crystal; space group; system; theory; remark; result; experimental value
cubic MoNb₂Ti; Fm3̄m; -; DFT-r2SCAN; -; "largest atomic moment 0.69 μB; magnetisation 0.00 T; size of the spin polarisation at Fermi level 0.0 %; lead of parallel spins over the best other order -13 meV per magnetic atom"; -
monoclinic F₁₉Li₄Mo₅; C2/c; -; r²SCAN+U; -; net magnetic moment 0.0 μB per atom; -
trigonal BaMn₂N₂; P3̄m1; -; DFT-r2SCAN; -; volume 15 Å³ per atom; -
hexagonal Cr₃KS₃; P6₃/m; -; DFT-r2SCAN; -; net magnetic moment 0.0 μB per atom; -
KBe2(BO3)F2; R-3c; -; DFT-r2SCAN; -; formation energy -3.0 eV per atom; -
cubic BiLi₂Na; Fm3̄m; -; DFT-r2SCAN; -; "density 4.85 g/cm³; cohesive energy 2.23 eV/atom"; -
cubic CdEuLaLi; F4̄3m; -; DFT-r2SCAN; -; net magnetic moment 0.0 μB per atom; -
triclinic Na₂Mg(SeO₄)₂·2H₂O; P1̄; -; DD-r²SCANH with spin-orbit coupling; -; excess of the least direct gap over the band gap by DD-r2SCANH 0.06 eV; -
tetragonal AsF₄Li₇; I4/mmm; -; DFT-HSE06; -; "calculated least direct gap 2.81 eV; density 2.59 g/cm³"; -
rhombohedral BaF₇Ta; R3; -; DFT-PBE; -; calculated band gap 5.7 eV; -
trigonal Li₅S₁₃Sc₃Zn₆; P3m1; -; DFT-r2SCAN; -; "density 3.29 g/cm³; energy above competing phases 24 meV/atom; cohesive energy 3.97 eV/atom"; -
monoclinic Fe₄LiMnO₈; C2/m; transition: Curie; r²SCAN+U fit to orders, Monte Carlo; -; Curie temperature by the fit to orders 735 K; -
TiICl2; C2/m; -; r²SCAN+U+rVV10; the magnetic order is undecided; lead of parallel spins over the best other order 0.0 meV per magnetic atom; -
trigonal AlO₆SbSi; P312; -; DFT-r2SCAN; -; formation energy -2.5 eV per atom; -
orthorhombic MgSnSr; Pnma; -; DFT-r2SCAN; -; volume 30 Å³ per atom; volume 29.35 Å³/atom (diffraction)
hexagonal LiTcO₄·3H₂O; P6₃mc; -; r²SCAN+rVV10; -; net magnetic moment 0.0 μB per atom; -
hexagonal BiMg₂Ni₃; P6₃/mmc; -; DFT-r2SCAN; -; formation energy -0.1 eV per atom; -
orthorhombic NbO₅V; Pmn2₁; -; DFT-r2SCAN; -; volume 13 Å³ per atom; -
monoclinic NbS₄; P2/m; -; r²SCAN+rVV10; -; net magnetic moment 0.0 μB per atom; -
monoclinic LaS₄Zr₂; P2/m; -; DFT-r2SCAN; -; "density 4.66 g/cm³; energy above competing phases 85 meV/atom; cohesive energy 5.90 eV/atom; states at Fermi level 0.53 per eV per atom"; -
Ac6OsI10; P-1; -; r²SCAN+rVV10; -; "largest atomic moment 0.17 μB; magnetisation 0.00 T; lead of parallel spins over the best other order -20 meV per magnetic atom"; -
orthorhombic BrF₅Pb₃; Pmn2₁; -; DFT-PBE; -; calculated band gap 3.6 eV; -
monoclinic Br₂CrP₂Si₂; Cm; -; DFT-r2SCAN; -; "largest atomic moment 3.50 μB; magnetisation 0.00 T; lead of parallel spins over the best other order -49 meV per magnetic atom"; -
orthorhombic cobalt trifluoride; Cmmm; double counting: following, kelvin: 600; PBEsol+DMFT at 600 K; -; magnetic ions' share of the states at the poorer edge of the gap by DMFT, taken as 0 if there is no gap or a wide band sets it 91 %; -
WSBr; F-43m; -; DFT-HSE06; -; calculated least direct gap 1.92 eV; -
PdO2; Pnnm; -; DFT-PBE; -; "shear modulus 82 GPa; Young's modulus 212 GPa"; -
tetragonal Cl₅GaTl₄; I4; -; DFT-PBE; -; volume 34 Å³ per atom; -
hexagonal CsF₃V; P6₃/mmc; -; DFT-HSE06; -; formation energy -3.1 eV per atom; -
AgPt2O5; C2/c; -; DFT-r2SCAN; -; net magnetic moment 0.0 μB per atom; -
orthorhombic As₂LaNaRb₂; Ibam; -; DFT-r2SCAN; -; net magnetic moment 0.0 μB per atom; -
orthorhombic Li₂MgSe₄Si; Pmn2₁; -; DFT-HSE06; -; calculated band gap 3.5 eV; -
cubic As₆Ru₇U₄; Im3̄m; -; DFT-PBE; -; volume 17 Å³ per atom; volume 16.85 Å³/atom (diffraction)